| Crystal | Space group | Case | Method | Remark | Result | experiment |
|---|---|---|---|---|---|---|
| NbTi3O8 | C222 | - | SevenNet-0 (machine-learned potential) | - | heat of formation -2.94 eV/atom | - |
| Ga4Al2N3P3 | Cm | -1.5% biaxial strain in the (100) plane | GGA-PBE | - | N(E) within ~0.4 eV of EF 0.026 states/eV per atom | - |
| ordered ZnS₀.₈₇₅Se₀.₁₂₅ | P3m1 | under uniaxial strain of +1% in the [0001] direction | PET-OMAD-S (machine-learned potential) | - | volume per atom 19.7 Å^3/atom | - |
| Rb₂PtC₂ | P-3m1 | lattice parameters set to K₂PtC₂ values | GGA-PBE | without LO-TO splitting | maximum zone-center phonon frequency (no LO-TO splitting) 1809 1/cm | unstrained Rb2PtC2 (P-3m1): highest zone-centre phonon 1833 cm⁻¹ (powder, Raman) |
| BiMn2SbO6 | R3 | spins ferromagnetic | GGA-PBEsol | - | highest spin magnetic moment among all atomic sites 3.666 Bohr magnetons | - |
| H₄NF | P6₃mc | (0001) plane strained biaxially by +0.5% | GGA-PBEsol | - | average electron effective mass 0.55 m_0 | - |
| Fe5Pt3 | Im-3m | - | revTPSS | - | N(E) within ~0.2 eV of EF 1.229 states/eV per atom; spin polarisation in the vicinity of the Fermi level -76.83 %; highest spin magnetic moment among all atomic sites 2.996 Bohr magnetons | - |
| ZnCl2 | - | sheet, +2% biaxial strain in its plane | PET-MAD-S 1.6 (machine-learned potential) | without LO-TO splitting | maximum zone-center phonon frequency (no LO-TO splitting) 256 1/cm | - |
| Ge₂BiGa₃S₈ | C222 | - | GGA-PBE | - | unit cell dimension a 7.524 angstrom; b 10.19 angstrom; c lattice constant 7.553 angstrom; crystallographic density Dx 4.700 g/cc; mean NN distance 2.502 angstrom | - |
| TiFe₆Si₆ | P6/mmm | - | r²SCAN | doubtful: it includes the strain energy of another functional's geometry | heat of formation -0.33 eV/atom | - |
| Mg2SnSiO6 | R3 | - | r²SCAN | - | unit cell dimension a 5.028 angstrom; c lattice constant 13.63 angstrom; crystallographic density Dx 4.865 g/cc; mean NN distance 1.877 angstrom | - |
| CoAgCu₆ | P4/mmm | (001) plane strained biaxially by -1% | GGA-PBE | - | highest spin magnetic moment among all atomic sites 1.385 Bohr magnetons; strain energy per atom 1.575 meV per atom | - |
| BaSrZr2O6 | Amm2 | +1.5% uniaxial strain along [010] | PBE0@PBE | - | calculated direct gap Eg,dir 6.118 eV | - |
| WMoS₂Se₂ | P3m1 | (0001) plane strained biaxially by +2.4% | PBE+D3(BJ) | - | calculated band gap Eg 0.48 eV | WMoS2Se2 (alloy, P63/mmc): optical gap 1.74 eV (nanostructure, UV-Vis absorbance) |
| SrTiO₃ | Imma | - | GGA-PBEsol | - | volume per atom 11.8 Å^3/atom | SrTiO3 (Pm-3m): volume 11.85 Å³/atom (diffraction) |
| TiSn2S3Se3 | P3m1 | - | PET-OMat-S+D3(BJ) (machine-learned potential) | - | bulk modulus 40 GPa | - |